Simulation summary

F$_{6}$Li$_{2}$Ti in P$\bar{3}$1m, trigonal, shear strain of +3.38% between the [0001] and [1$\bar{1}$00] directions; HSE06; calculated band gap: 6.87 eV
As$_{2}$In$_{3}$KTe$_{2}$ in P$\bar{4}$m2, tetragonal; HSE12; calculated band gap: 1.15 eV
tetragonal O$_{3}$PbTi in P4mm, tetragonal, (110) plane strained biaxially by +4.5%; PBEsol; calculated band gap: 1.63 eV
ordered In$_{0.2}$Ga$_{0.6}$Al$_{0.2}$As$_{0.4}$Sb$_{0.6}$ in Cm, monoclinic, at 1.5 gigapascals; CAM-B3LYP; calculated band gap: 3.58 eV
chalcopyrite CdGeP2 in I-42d, +1% biaxial strain in the (001) plane; PBE0; calculated band gap: 2.25 eV; vs expt.: unstrained CdGeP2 (chalcopyrite, I-42d): band gap 1.8 eV (298 K)
CdCu$_{2}$Se$_{3}$SnTe in Cm, monoclinic, (010) plane strained biaxially by -1.5%; r2SCAN0; calculated band gap: 1.40 eV
Sc2MnAgC in P4/mmm, +1.5% uniaxial strain along [001], other dimensions held; HSE06; calculated band gap: 0.00 eV
WC-type NbN in P-6m2, at 2.5 GPa; MN12-SX; calculated band gap: 0.00 eV; vs expt.: NbN (Fm-3m) at ambient pressure: band gap 0 eV (a metal, no gap)
Si$_{2}$TaTi in Pmn2$_{1}$, orthorhombic; HSE06; calculated band gap: 0.00 eV
Fr2Cu2TiTe4 in C222; mBEEF; calculated band gap: 1.34 eV
AlNi$_{4}$Sb in F$\bar{4}$3m, cubic, at the lattice parameters of MgNi$_{4}$Sb; r2SCAN+rVV10; calculated band gap: 0.00 eV
ordered GaAs$_{0.8}$Sb$_{0.2}$ in R3m, rhombohedral; vdW-DF3-opt2; calculated band gap: 0.00 eV
cubic Na3SbSe4 in I-43m; HSE06; calculated band gap: 2.09 eV
InNZr$_{2}$ MAX phase; HSE06; calculated band gap: 0.00 eV
LuPd in Cmcm, orthorhombic; HSE06; calculated band gap: 0.00 eV
Ru$_{2}$Si$_{2}$Y in Fmmm, orthorhombic; PBEsol+DMFT; calculated band gap: 0.00 eV
AgInNi in F$\bar{4}$3m, cubic; PBEsol+DMFT; calculated band gap: 0.00 eV
MgRb$_{2}$Se$_{4}$Zn$_{2}$ in C2/m, monoclinic; r2SCAN+D4; calculated band gap: 2.58 eV
Cu$_{7}$In in Fm$\bar{3}$m, cubic, at the lattice parameters of Pt$_{7}$In; mBEEF; calculated band gap: 0.00 eV
CdS in P3$_{2}$21, trigonal, at the lattice parameters of HgS; B3LYP; calculated band gap: 1.62 eV; vs expt.: unstrained CdS (P63mc): band gap 2.4 eV (bulk)
h-BN in P63/mmc, +3.6% uniaxial strain along [1-100], other dimensions held; B3PW91; calculated band gap: 5.64 eV; vs expt.: unstrained BN (hexagonal, P63/mmc): band gap 6.4 eV (approximate)
CsKSe in C2/m, on the lattice of CsTlSe; r2SCAN; calculated band gap: 1.72 eV
Ag3WO3F3 in R3; BLYP; calculated band gap: 1.62 eV
NiO$_{3}$Y in R$\bar{3}$c, rhombohedral; PBEsol+SOC; calculated band gap: 0.00 eV
HNbS$_{2}$ in R3m, rhombohedral; LDA (VWN); calculated band gap: 1.52 eV
ordered ZnSiP$_{0.5}$As$_{1.5}$ in C2, monoclinic, +3% biaxial strain parallel to (001), zero out-of-plane strain; GW (G₀W₀@r2SCAN); calculated band gap: 1.75 eV
Sr2TiO4 in Pbam; evGW0@r2SCAN; calculated band gap: 5.01 eV; vs expt.: Sr2TiO4 (I4/mmm): band gap 3.25 eV (powder, photoelectrochemical photocurrent spectrum)
O$_{4}$SbSc in Cmmm, orthorhombic, -1.6% uniaxial strain parallel to [010]; HSE06; calculated band gap: 3.36 eV
Rb2LiIrO6 in Fm-3m; r2SCAN; calculated band gap: 0.35 eV
KAg2YCl6 in R-3; HSE06; calculated band gap: 4.73 eV
Pb7SnSe8 in Fm-3m; LDA; calculated band gap: 0.00 eV
Ge$_{2}$ScY in Pm, monoclinic; HSE12; calculated band gap: 0.00 eV